Simulation summary

Within DFT-HSE06, a sheet of GeSb2Se2Te2 (+0.75% uniaxial strain along a shortest lattice vector) (remark: doubtful: the step to a band edge, which was taken from another method's bands, may not hold here) is found to have a computed smallest direct gap of 0.951 eV.
tetragonal ordered InP0.5As0.5 [P-4m2, tetragonal] was studied in PW91, where its volume equals 28 Å^3/atom.
Within rSCAN, orthorhombic TiTa2NbAl12 [Pmmm, orthorhombic] is found to have a computed bandgap of 0.0 eV.
A nanosheet of Re2VS4Se2 (both in-plane lattice constants changed by +1%) was studied in rev-vdW-DF2, where its N(E) within ~0.2 eV of E_F equals 0.352 states/eV per atom, its E_strain equals 2.185 meV/atom and its avg. in-plane σ_2D (tension > 0) equals 1.300 N/m.
monoclinic ordered Mg0.2Zn0.8O [C2/m, monoclinic] was studied in DFT-PBEsol, where its volume equals 10 Å^3/atom.
rhombohedral SnZnTe2 [R-3m, rhombohedral] (under 4 GPa pressure) was studied in DFT-PBEsol, where its volume equals 25 Å^3/atom.
A nanosheet of ordered TiPtS2Te1.5Se0.5 was studied in DFT-PBEsol (remark: doubtful), where its work function equals 4.6 eV.
Within DFT-PBEsol, a nanosheet of CdNi2Br6 (-2% in-plane uniaxial strain perpendicular to the shortest lattice vector) is found to have a magnetic moment per atom of 0.4 μ_B/atom.
Within DFT-PBEsol, rhombohedral RbSbF6 [R-3, rhombohedral] (keeping the CsSbF6 lattice) is found to have a mean nearest-neighbor separation of 2.055 Å and a mean Rb-site bond distance (CN = 12) of 3.179 Å.
Within DFT-PBEsol, InBN2 [P-4m2] is found to have a harmonic mean of the directional hole effective masses of 0.296 m_0, a Hill shear modulus of 114.2 GPa, an E_Hill of 292.1 GPa, a C11 of 399.7 GPa and a C12 of 73.37 GPa.
tetragonal Ti2TaMoAl12 [P4/mmm, tetragonal] ([110]–[001] shear strain: +1.5%) was studied in DFT-r2SCAN, where its N(E) within ~0.4 eV of E_F equals 0.285 states/eV per atom, its E_strain equals 1.236 meV/atom and its τ equals 1.710 GPa.
Within PET-OMAD-S (machine-learned potential), trigonal GaAl2N3 [P3m1, trigonal] is found to have a formation enthalpy of -1.2 eV per atom.
Within DFT-PBEsol, orthorhombic W2CoPt [Pmm2, orthorhombic] (under 2 GPa pressure) is found to have a volume of 14 Å^3/atom.
Within DFT-PBE, hexagonal MoN [P6_3/mmc, hexagonal] (+1.6% biaxial strain parallel to (0001)) is found to have an a of 2.904 Å, a unit-cell edge length c of 11.29 Å, a density ρ of 8.858 g/cm3, a mean nearest-neighbor separation of 2.177 Å, a min. N–1NN distance of 2.162 Å and a maximum first-shell bond length around nitrogen of 2.221 Å. Experimentally, unstrained MoN (hexagonal) has a density of 9.18 g/cm³ (theoretical density).
Within DFT-PBEsol, rhombohedral Ga [R-3m, rhombohedral] is found to have a volume of 22 Å^3/atom. In experiments on Ga (Cmcm), the volume is 18.63 Å³/atom (220 K, diffraction).
A nanosheet of ordered Hf0.75Ti0.25S2 (both in-plane lattice constants changed by -2%) was studied in HSE06+D3(BJ), where its computed smallest direct gap equals 1.204 eV.